Computed values

| crystal | symmetry | theory | remark | result | expt. |
|---|---|---|---|---|---|
| NaSrRu$_2$O$_6$ (sodium strontium ruthenium oxide) | I4/mmm | DFT (r2SCAN) | - | E$_f$ -1.72 eV/atom | - |
| (S$_4$)(BBr$_4$)$_2$ | P$\bar{1}$ | r2SCAN+D4 | - | volume 28.1 A^3/atom | - |
| AcBO$_3$ | Pnma | DFT (r2SCAN) | - | volume 13.5 A^3/atom | - |
| Y$_2$ScB$_4$N | P6$_3$/mmc | DFT (r2SCAN) | - | crystallographic density D$_x$ 4.87 g cm⁻³; ΔE vs. competing phases 62 meV/atom; E$_{coh}$ 6.23 eV/atom; density of states at the Fermi level 0.24 per eV per atom | - |
| KPdAlBr6 | P21/m | r2SCAN+rVV10 | - | E$_f$ -1.12 eV/atom | - |
| SrCoRh$_2$O$_6$ (strontium cobalt rhodium oxide) | P312 | r2SCAN+U | - | crystallographic density D$_x$ 5.56 g cm⁻³; ΔE vs. competing phases 36 meV/atom; density of states at the Fermi level 0.26 per eV per atom | - |
| Ga3IrSe3 | Cm | r2SCAN+rVV10 | - | modulus of rigidity (G) 52 GPa; Young's modulus 131 GPa | - |
| KOsO$_3$ (potassium osmium oxide) | Pm$\bar{3}$m | DFT (PBE) | - | largest atom-resolved magnetic moment 0.12 μ_B; saturation magnetization 0.05 T; abs((N_↑ − N_↓)/(N_↑ + N_↓)) at E$_F$ 12 %; E(lowest non-FM order) − E(FM) 2 meV per magnetic atom | - |
| Ac3Ni3Bi4 | I-43d | DFT (r2SCAN) | the magnetic order is undecided | largest atom-resolved magnetic moment 0.11 μ_B; saturation magnetization 0.02 T; abs((N_↑ − N_↓)/(N_↑ + N_↓)) at E$_F$ 31 %; E(lowest non-FM order) − E(FM) 1 meV per magnetic atom | - |
| KLaS$_2$ (potassium lanthanum sulfide) | R$\bar{3}$m | an optimally tuned hybrid with spin-orbit coupling | - | calculated E$_{gap}$ 4.21 eV | KLaS2 (R-3m): band gap 3.82 eV (doped, band edge in photoluminescence excitation) |
| SrBeGe$_2$S$_6$ | I4/mcm | DFT (r2SCAN) | - | volume 23.9 A^3/atom | - |
| ZrSiSe | P4/nmm | r2SCAN+rVV10 | - | volume 18.6 A^3/atom | volume 18.30 Å³/atom (diffraction) |